[DFT-HSE06] AsIn4N2Sb [Pmm2]: D(E) averaged from about 0.4 eV below to about 0.4 eV above EF = 0.142 states/eV per atom
[MACE-MPA-0 (machine-learned potential)] ZrFeRhGa intermetallic [F-43m], (110)-oriented surface, d_slab = 8.6 Å: specific surface energy = 1.63 J/m^2
[DFT-HSE06] Fe4Pd4Ni5 intermetallic, thin (100)-oriented layer, ca. 9 Å thick, in the ordered crystal's own setting (remark: doubtful: the cells may be in different spin or electronic states, so their differences needn't come from the stated change): D(E) averaged from about 0.2 eV below to about 0.2 eV above EF = 0.221 states/eV per atom, degree of spin polarisation around EF = -35.96 %
[DFT-r2SCAN] mercury manganese fluoride HgMnF6 [R-3], neutral F self-interstitial, periodic cell with 32 atoms: total magnetization of the cell = 13 μ_B, largest local spin magnetic moment μ_spin = 2.564 μ_B
[r²SCAN+rVV10] W4SnS10 [Cm], sheet, 1 layer: ionization potential (IP) = 5.72 eV
[r²SCAN+rVV10] sodium iodate [Pnma]: atomic volume = 14.3 Å³/atom [measured: volume 14.94 Å³/atom (diffraction)]
[CAM-B3LYP] Ga3BN3P [P3m1], neutral B-on-P antisite, 32-atom cell (remark: doubtful): theoretical largest energy gap near the Fermi level = 0.422 eV, theoretical HOMO-LUMO gap = 0.000 eV, total magnetization of the cell = 0.500 μ_B, largest local spin magnetic moment μ_spin = 0.126 μ_B
[DFT-HSE06] Co3Ni3In2 intermetallic [Fmmm] (remark: doubtful: it includes the strain energy of another functional's geometry): mixing energy relative to Ni3In and Co3In in the Pm-3m structure = 33.05 meV per atom